Measurements on unstrained CuGaO2 (R-3m) find a volume of 11.32 Å³/atom (diffraction).
Task: estimate the DFT (LDA) result for 2H-copper gallium oxide (space group P6₃/mmc, hexagonal) ((11-20) plane strained biaxially by -1%).
Answer: V/N 10.5 Å^3/atom